Simulation summary

Task: estimate the PET-OMat-S (machine-learned potential) result for Al5 As2 N3 [I-4m2, no. 119].
Answer: elastic constant C44 72.35 GPa, Hill-averaged Poisson ratio 0.317, Vickers hardness (empirical model) 7.483 GPa, longitudinal acoustic velocity (polycrystalline average) 7.089 km/s, vt (polycrystal) 3.668 km/s and Debye temperature from elastic constants 498.7 K

Q: What does r2SCAN meta-GGA give for Ga1 In2 N4 Y1 [Pm, no. 6] (at 3 GPa)?
A: The electron effective mass is 0.15 m_0.

Task: estimate the DFT (PBEsol) result for Al1 Ba2 O6 Ta1 [P4/mmm, no. 123] (+2% biaxial strain in the (001) plane) (remark: doubtful).
Answer: mean high-frequency relative permittivity 5.010

Q: What does r2SCAN meta-GGA give for rutile-type PdF2 [P42/mnm] (remark: without LO-TO splitting)?
A: The top zone-centre optical mode is 423 1/cm.

Q: What does PBE+D3 give for Ca1 Cl4 Mg1 [C2/m, no. 12]?
A: The electron effective mass is 0.45 m_0.

Task: estimate the DFT (PBEsol) result for Al1 Bi2 O6 Sc1 [P4/mmm, no. 123].
Answer: min. optical phonon freq. at Γ (imag. as negative) -274.7 1/cm

Q: What does TPSS give for Fe3PdN [Pm-3m] (+3% biaxial strain in the (001) plane)?
A: The density of states N(E) averaged over approximately EF ± 0.2 eV is 0.764 states/eV per atom, the DOS spin polarization near EF is -68.08 % and the largest single-site spin moment (m_max) is 2.709 Bohr magnetons.

Q: What does DFT (PBE) give for a nanosheet of Hf1 Se2 Sn1 Te2?
A: The cell length a is 3.869 Å, the unit-cell edge length b is 7.042 Å, the mean nearest-neighbor separation is 2.757 Å and the geometric thickness (center to center of the outermost atoms) is 3.422 Å.

Task: estimate the DFT (PBEsol) result for Fe1 H6 Mg1 Pb1 [F-43m, no. 216].
Answer: min. optical phonon freq. at Γ (imag. as negative) -179.3 1/cm

Q: What does DFT-LDA give for Ge1 Ni1 Pt1 Si1 [Pm, no. 6] (+1.5% uniaxial strain along [010], other dimensions held)?
A: The density of states N(E) averaged over approximately EF ± 0.2 eV is 0.329 states/eV per atom.

Q: What does DFT (PBEsol) give for Ga1 Li1 S2 [P3m1, no. 156]?
A: The electron effective mass is 0.19 m_0.

Task: estimate the DFT (PBE) result for Mo1 N2 Nb1 [R-3m, no. 166].
Answer: volume per atom 10.5 Å^3/atom

Q: What does PBE+D3(BJ) give for Br2 N2 Ti1 Zr1 [Pmm2, no. 25] (remark: doubtful)?
A: The hole effective mass mh* harmonically averaged over directions is 0.506 m_0.

Q: What does PBE+D3(BJ) give for S4 Se2 Sn3 [C2/m, no. 12] (C2/m order with 50% unlike pairs)?
A: The density is 5.037 g/cc, the mean nearest-neighbor separation is 2.609 Å, the cell length a is 13.38 Å, the unit-cell edge length b is 3.724 Å, the unit-cell parameter c is 8.761 Å and the β (conventional cell) is 104.0 deg.

Task: estimate the PET-OMat-S (machine-learned potential) result for FeRh2Pd [P4mm].
Answer: volume per atom 14.0 Å^3/atom

Q: What does PET-OMAD-S (machine-learned potential) give for Ga1 In1 O6 Sc2 [R3, no. 146] (+3% uniaxial strain along [1-100], other dimensions held)?
A: The strain-induced change in total energy is 9.058 meV/atom and the σ (uniaxial, tension positive) is 8.371 GPa.

Task: estimate the r2SCAN meta-GGA result for B2 Mn1 [P6/mmm, no. 191] (remark: not the ground state; doubtful).
Answer: volume per atom 8.0 Å^3/atom
Measurements on it find a volume of 7.92 Å³/atom (diffraction).

Q: What does SCAN give for Mo1 N6 Nb5 [Cmmm, no. 65]?
A: The density of states N(E) averaged over approximately EF ± 0.4 eV is 0.499 states/eV per atom.

Task: estimate the DFT (PBE) result for Ba1 O9 Pb3 Sr2 [P-3m1, no. 164].
Answer: ΔHf -1.60 eV/atom

Task: estimate the GFN1-xTB (tight binding) result for Al1 B3 N4 [Imm2, no. 44] (at 2 GPa).
Answer: calculated direct band gap 1.302 eV

Task: estimate the PBE+U result for Pb2TiSnO6 [Fm-3m].
Answer: volume per atom 13.3 Å^3/atom

Task: estimate the DFT (PBE) result for C3 Ge2 Si5 [I-4m2, no. 119].
Answer: volume per atom 14.1 Å^3/atom

Q: What does DFT (PBE) give for MgZn5S6 [Cm] (at 6 GPa)?
A: The calculated direct band gap is 2.529 eV.

Task: estimate the SevenNet-l3i5+D3(BJ) (machine-learned potential) result for Te-I (-0.75% biaxial strain in the (0001) plane).
Answer: min. optical phonon freq. at Γ (imag. as negative) 57.48 1/cm

Q: What does MACE-MPA-0 (machine-learned potential) give for Zn5S3Se2 [Cm]?
A: The ΔHf is -0.77 eV/atom.

Task: estimate the DFT (PBE) result for Dy1 Fe3 Ge2 [P6/mmm, no. 191].
Answer: volume per atom 15.2 Å^3/atom

Q: What does DFT-LDA give for PbCd6HgSe8 [Pm]?
A: The volume per atom is 28.7 Å^3/atom.

Task: estimate the DFT (PBE) result for La1 O4 Ta1 [Cmmm, no. 65].
Answer: volume per atom 15.0 Å^3/atom
As measured, La1 O4 Ta1 (Cmc21) has a volume of 13.63 Å³/atom (diffraction).

Q: What does rev-vdW-DF2 give for Hf1 S2 Te2 W1 [P-6m2, no. 187] (-0.5% biaxial strain in the (0001) plane)?
A: The volume per atom is 23.3 Å^3/atom.

Task: estimate the GFN1-xTB (tight binding) result for C6 Pb1 Si5 [P3m1, no. 156].
Answer: hole effective mass mh* harmonically averaged over directions 1.496 m_0, G_VRH 116.9 GPa, Hill Young's modulus EH 289.4 GPa, elastic constant C11 356.6 GPa and elastic constant C12 114.5 GPa

Task: estimate the DFT (PBE) result for Ag3 Au1 Cu2 Sn2 [R3m, no. 160].
Answer: density of states N(E) averaged over approximately EF ± 0.2 eV 0.243 states/eV per atom

Task: estimate the r2SCAN meta-GGA result for Fe1 O6 Sr2 Ta1 [P4/mmm, no. 123].
Answer: density 6.637 g/cc, mean nearest-neighbor separation 2.108 Å, cell length a 3.961 Å, unit-cell parameter c 8.100 Å and ⟨dNN⟩ (Ta site, 6-fold coordination) 1.973 Å